ordered Mg₂Si₀.₅Ge₀.₅O₄ (P3m1, trigonal)
functional: rigid-ion Morse (force field)
B_0: 110 GPa

RbClF₂ (R3̄m, rhombohedral)
functional: SevenNet-0 (machine-learned potential)
remark: doubtful: it relaxed to a cell whose proportions differ from the given one's by over 8%
cell volume per atom: 27.4 A^3/atom

In₃NAs₂ (P3m1, trigonal), (101̄0) plane strained biaxially by -1%
functional: PET-MAD-S 1.6 (machine-learned potential)
remark: without LO-TO splitting
highest-frequency Γ mode without LO–TO splitting: 517 cm-1

CdIn₄P₄S (R3m, rhombohedral)
functional: r2SCAN+D4
theoretical band gap: 0.91 eV

ordered Hf₁.₅Ti₁.₅Fe₂Ni (I4/mmm, tetragonal)
functional: HISS
cell volume per atom: 14.2 A^3/atom

TiAlC₂ (P4/mmm, tetragonal)
functional: HISS+SOC
lowest zone-centre optic mode frequency (negative when imaginary): 245.6 cm-1

PdCuMg₂ (P4/mmm, tetragonal)
functional: HSE
elastic stiffness coefficient c44: 56.24 GPa
VRH Poisson's ratio: 0.322
v_L (polycrystal): 4.686 km s⁻¹
aggregate shear-wave velocity V_S: 2.402 km s⁻¹
Debye temperature from elastic wave velocities: 318.9 K

MgAgInTe₃ (Cm, monoclinic), in the unit cell of MgAgGaTe₃
functional: HSE
remark: without LO-TO splitting
highest-frequency Γ mode without LO–TO splitting: 285 cm-1

In₄Al₂PSb₅ (P3m1, trigonal)
functional: DFT-LDA
cell volume per atom: 30.4 A^3/atom

Al₂NP (Pmc2₁, orthorhombic), uniaxial strain ∥ [010]: -3%
functional: SevenNet-l3i5+D3(BJ) (machine-learned potential)
total energy per atom referenced to zero strain: 4.205 meV/atom
uniaxial stress σ (positive in tension): -3.164 GPa

GdSnO (P4/nmm, tetragonal)
functional: HSE
density of states within about 0.2 eV of the Fermi energy: 0.188 states/eV per atom
spin polarization near E_F: 1.10 %
modulus of rigidity (Hill average): 36.03 GPa
VRH-averaged elastic modulus E: 92.73 GPa
elastic stiffness coefficient c11: 125.9 GPa
elastic stiffness coefficient c12: 39.01 GPa

LaNbO4 (C2/m)
functional: DD-PBE0
theoretical minimum direct band gap: 5.829 eV
measured: LaNbO4 (monoclinic fergusonite, C2/c): band gap 4.35 eV (powder, UV-vis diffuse reflectance)

LaBiAl₂O₆ (R3, rhombohedral)
functional: DFT-LDA
E_form: -3.15 eV/atom

Ga₄PBiSb₂ (Pmm2, orthorhombic)
functional: SevenNet-0 (machine-learned potential)
cell volume per atom: 28.2 A^3/atom

CaGeC (P4/nmm, tetragonal)
functional: MACE-MPA-0 (machine-learned potential)
modulus of rigidity (Hill average): 23.51 GPa
VRH-averaged elastic modulus E: 59.97 GPa
elastic stiffness coefficient c11: 70.87 GPa
elastic stiffness coefficient c12: 21.56 GPa
elastic stiffness coefficient c13: 22.71 GPa
elastic stiffness coefficient c33: 143.6 GPa

AlCoB (P4/nmm, tetragonal)
functional: GGA-PBEsol
cell volume per atom: 10.1 A^3/atom

AgIn₃As₂S₂ (P4̄m2, tetragonal), at p = 4.5 GPa
functional: HSE
lowest zone-centre optic mode frequency (negative when imaginary): 31.81 cm-1

Cd3Be3S5Te (P3m1)
functional: PBEsol+D3
density of states within about 0.4 eV of the Fermi energy: 0.064 states/eV per atom

CuAl₂AsS₂ (I4̄m2, tetragonal), in the unit cell of CuAl₂AsSe₂
functional: r²SCAN
theoretical minimum direct band gap: 0.958 eV

Mg₂Ge₂PBi₃ (C2, monoclinic), shear strain of +2.25% between the [001] and [010] directions
functional: r²SCAN
lowest zone-centre optic mode frequency (negative when imaginary): 29.84 cm-1

AgAlSTe (Cc, monoclinic)
functional: BEEF-vdW
cell volume per atom: 26.7 A^3/atom

Sb2Se2Te (R-3m), +1.5% shear strain between [11-20] and [0001]
functional: M06
theoretical band gap: 1.59 eV

In₃SbSe₂ (I4/mmm, tetragonal)
functional: HSE
E_form: -0.36 eV/atom

TaNbMo2 (C2/m)
functional: GGA-PBEsol
electron-phonon resistivity at 300 K: 5.1 uOhm cm